RuCoGa$_{2}$ (#123); GGA-PBEsol; bulk modulus 213 GPa
RuPd3 (Pm-3m); GGA-PBEsol; density of states within about 0.4 eV of the Fermi level 1.511 states/eV per atom; shear modulus (Hill average) 99.03 GPa; Young's modulus (Hill average) 260.9 GPa; highest zone-centre vibration of the computed cell 226.6 cm⁻¹; energy of mixing from Pd and Ru in the Fm-3m structure 168.8 meV/atom; Poisson's ratio (Hill average) 0.317
B2NP (P3m1), at 4.5 GPa; r²SCAN; change in volume -1.922 %
cristobalite-type BPO$_{4}$; DFT-LDA; energy of formation -2.6 eV per atom
NaN$_{3}$ (#166), external pressure of 6 GPa; HSE06@PBE; calculated band gap 5.0 eV
Ta (Im-3m); MS2; density of states within about 0.4 eV of the Fermi level 1.274 states/eV per atom
B2 RuAl, (001) biaxial strain, ε = -3%; PET-OMAD-S (machine-learned potential); volume 13 Å³ per atom [lab value: unstrained RuAl (Pm-3m): volume 13.39 Å³/atom (diffraction)]
PtCuAl (#44); DFT-LDA; density of states within about 0.2 eV of the Fermi level 0.282 states/eV per atom; mean Fermi velocity 9.339 10⁵ m/s; shear modulus (Hill average) 67.57 GPa; Young's modulus (Hill average) 182.2 GPa; Poisson's ratio (Hill average) 0.348; longitudinal speed of sound in a polycrystal 4.897 km/s
NaCl-type NaI; GGA-PBE; mean electron mass 0.27 electron masses
Sc$_{2}$Ge (#194); r²SCAN; elastic constant C33 152.7 GPa; elastic constant C44 56.62 GPa; Poisson's ratio (Hill average) 0.322; longitudinal speed of sound in a polycrystal 5.356 km/s; transverse speed of sound in a polycrystal 2.747 km/s; elastic Debye temperature 340.1 K
Cd$_{2}$SeTe (#115); GGA-PBEsol; lattice constant a 4.458 Å; lattice constant c 6.268 Å; density 5.750 g/cm³; mean distance to the nearest neighbour 2.695 Å
Ti$_{2}$NbCN$_{2}$ (#107); GGA-PBE (remark: doubtful: it includes the strain energy of another functional's geometry); energy of formation -1.2 eV per atom
Al$_{2}$BP$_{3}$ (#119); GGA-PBEsol; mean electron mass 0.33 electron masses
rock-salt ScS, external pressure of 7.5 GPa; DFT-LDA; bulk modulus 150 GPa
Si$_{2}$GeSn (#115), (001) biaxial strain, ε = +1%; CHGNet 0.3.0 (machine-learned potential); energy relative to the unstrained cell 0.831 meV/atom; mean in-plane stress, positive in tension 0.384 GPa
CuAl (#194), at the lattice parameters of AgAl; WC; calculated band gap 0.0 eV [lab value: unstrained CuAl (body-centered orthorhombic): band gap 0 eV (metallic, no gap)]